Calculated properties

According to DFT-r2SCAN, Co2AlGe2 (space group P-3m1) has an energy of formation of -0.21 eV per atom.

According to DFT-r2SCAN, a neutral Pt-on-Mo antisite defect (PtMo) in W2Mo2Ir3Pt (space group Pmm2) (32-atom simulation cell) has a density of states within about 0.4 eV of the Fermi level of 0.547 states/eV per atom.

According to DFT-r2SCAN, a Pt2NiAl4(10-10) slab (space group R-3m) (4.8 Å thick layer) has a density of states within about 0.2 eV of the Fermi level of 0.402 states/eV per atom.

According to WC, Rb2Na2Cu2SbP (space group Pm) has a calculated band gap of 0.26 eV.

According to DFT-HSE06, a TiWO5(010) slab (space group Cm) (7.6 Å thick layer) has an ionization potential of 8.03 eV.

According to DFT (LDA), TiNbCo2Pt2Al2 (space group C222) has a net moment of 0.05 μB per atom.

At the r2SCAN+D3(BJ) level, In4GaN5 (space group R3m) shows a calculated gap between filled and empty levels of 0.094 eV.

At the DFT-HSE06 level, MgLa2Zn (space group Fm-3m) shows a density of states within about 0.2 eV of the Fermi level of 0.819 states/eV per atom and a mean Fermi velocity of 3.919 10⁵ m/s.

According to PET-MAD-S 1.6 (machine-learned potential), In6Al5GeP10Sb2 (space group Cm) (far configuration) has an interaction energy of the pair (negative for attraction) of 0.158 eV.

At the MACE-MPA-0 (machine-learned potential) level, a neutral Ag vacancy defect (VAg) (7-fold site) in Sr7Pd2Ag2 (space group Imm2) (33-atom supercell, referenced to the pure elements) shows a defect formation energy of 0.57 eV.

According to BLYP, substitutional Ni on the Pd site (NiPd) (9-fold site) in CaPd4Al6 (space group P-6m2) (1/12 substitution) (remark: doubtful: it includes the strain energy of another functional's geometry) has a substitution energy of 0.28 eV.

Measurements on BiSeBr (Pnma) find a band gap of 1.5 eV (experimental value quoted from Springer Materials). According to HSE12, BiSeBr (space group P63mc) has a calculated band gap of 2.16 eV.

According to PET-OMat-S (machine-learned potential), Li6NCl3 (space group P-3m1) (remark: without LO-TO splitting) has a top optical phonon of 684 cm⁻¹.

According to MACE-MPA-0+D3(BJ) (machine-learned potential), Ti6Ga2Se (space group Fm-3m) has an energy of formation of -0.30 eV per atom.

At the DFT-r2SCAN level, Ta3TiRu4Ni4Pt4 (space group Immm) shows an energy of formation of -0.52 eV per atom.

At the DFT-PBEsol level, IrBiS (space group P213) shows an energy of formation of -0.32 eV per atom.